Ta2O5 (#25), +3.6% biaxial strain in (001), no Poisson relaxation
functional: PW91
hole mass (harmonic mean over directions): 1.869 m_e

Co4GaGe3 (R3), +1% biaxial strain in the (11-20) plane
functional: DFT (PBEsol)
lattice constant c: 8.091 Å
density: 8.938 g/cm³
mean distance to the nearest neighbour: 2.358 Å
shortest distance from Ga to its first shell of neighbours: 2.412 Å
longest distance from Ga to its first shell of neighbours: 2.850 Å
strain normal to the (11-20) plane: -0.840 %

FeAl (#221), -1% strain applied along the [001] axis
functional: DFT-LDA
density of states within about 0.2 eV of the Fermi level: 1.091 states/eV per atom
mean Fermi velocity: 3.204 10⁵ m/s
spin polarisation near the Fermi level: -64.40 %
largest spin moment on one atom: 0.686 μB
measured: unstrained FeAl (Pm-3m): ordered moment 0 μB (for Fe)

InGaPSb (#156), under biaxial strain of +2.4% in the (0001) plane
functional: PET-OMat-S (machine-learned potential)
energy relative to the unstrained cell: 11.03 meV/atom
mean in-plane stress, positive in tension: 2.489 GPa

TiWO5 (#6)
functional: DFT (PBEsol)
formation energy: -2.47 eV per atom

PtPdSi (I-4m2)
functional: PET-OMat-S (machine-learned potential)
remark: doubtful; without LO-TO splitting
highest zone-center phonon frequency: 309 cm⁻¹

β-Si3N4
functional: r2SCAN meta-GGA
computed smallest direct gap: 5.108 eV
measured: Si3N4 (c (cubic), Fd-3m): band gap 4.8 eV

CaGa2S4 (Cccm), -1.5% uniaxial strain along [100]
functional: DFT (PBEsol)
remark: doubtful
hole mass (harmonic mean over directions): 0.708 m_e

PdCuCo4 (#123)
functional: DFT (PBE)
density: 7.497 g/cm³
mean distance to the nearest neighbour: 2.374 Å
lattice constant a: 4.146 Å
lattice constant c: 5.228 Å
mean distance from the Co site to its 10 nearest neighbours: 2.677 Å

1T-HfS2 (P-3m1), +2.25% shear strain between [1-100] and [11-20]
functional: PBE+D3(BJ)
mean distance to the nearest neighbour: 2.527 Å
shortest distance from Hf to its first shell of neighbours: 2.527 Å
longest distance from Hf to its first shell of neighbours: 2.545 Å

CoRu3GeSi3 (#6)
functional: r2SCAN meta-GGA
density of states within about 0.2 eV of the Fermi level: 0.507 states/eV per atom
spin polarisation near the Fermi level: -23.09 %
largest spin moment on one atom: 0.825 μB

Al2CTe (#160)
functional: r2SCAN meta-GGA
volume: 19.3 Å³ per atom

B2PSb (#156)
functional: DFT (PBE)
formation energy: 0.15 eV per atom

GeTe, two-dimensional structure
functional: DFT (PBE)
remark: doubtful
mean electron effective mass: 0.13 electron masses

CrMoN2 (#164)
functional: PW91
remark: doubtful: it includes the strain energy of another functional's geometry
formation energy: -0.45 eV per atom

InAlN2 (#156)
functional: DFT (PBE)
remark: without LO-TO splitting
highest zone-center phonon frequency: 689 cm⁻¹

Ga3AlO6 (#146)
functional: GFN1-xTB (tight binding)
volume: 10.3 Å³ per atom

Nb5CN4 (#166)
functional: DFT (PBE)
formation energy: -0.93 eV per atom

Pb2ZrTiO6 (#99), +0.75% strain applied along the [100] axis
functional: DFT (PBEsol)
remark: doubtful
mean electron effective mass: 0.84 electron masses

cubic CsPbBr3 (#221), under biaxial strain of +1% in the (111) plane
functional: HSE06 hybrid DFT
computed band gap: 2.31 eV

Bi3AlO6 (R3)
functional: MACE-MPA-0 (machine-learned potential)
formation energy: -1.71 eV per atom

ReSSe (P-6m2)
functional: PBE+D3(BJ)
bulk modulus: 36 GPa

LiC (#71)
functional: DFT (PBEsol)
computed band gap: 3.17 eV

HfSiO4 (#166)
functional: r2SCAN meta-GGA
hole mass (harmonic mean over directions): 0.944 m_e